BeHg3Se2Te2 [Cmm2] by r²SCAN → orientationally averaged effective hole mass (harmonic average) 0.688 m_e
ScIn2GaN4 [C2/m] by MS0 → atomic volume 12 Å³ per atom
orthorhombic strontium hafnate (SrHfO₃) [No. 74], at the lattice parameters of SrPtO₃ by PBEsol → theoretical minimum direct band gap 3.864 eV; vs experiment: SrHfO3 (Pnma): band gap 6.1 eV (film, spectroscopic ellipsometry)
LaYPd2 [Amm2] by WC (remark: doubtful: it includes the strain energy of another functional's geometry) → E_f -0.8 eV/atom
trigonal Sn₃Ge₈C [No. 156] by r²SCAN → crystallographic density Dx 5.476 g/cm3, average distance from each atom to its closest neighbor 2.407 Å, a-axis length 4.050 Å, lattice constant c 20.26 Å, average distance from the C site to its 4 nearest neighbors 2.297 Å
monoclinic Hf₂TeSe₅ [No. 6] by rVV10 → atomic volume 26 Å³ per atom
rhombohedral B₇P₃As₂Sb₂ [No. 160] by r²SCAN → crystallographic density Dx 4.748 g/cm3, average distance from each atom to its closest neighbor 2.036 Å, a-axis length 3.410 Å, lattice constant c 58.54 Å, average distance from the B site to its 4 nearest neighbors 2.091 Å
trigonal Al₂PSb [No. 156], 1 GPa by HSE06 → theoretical energy band gap 1.0 eV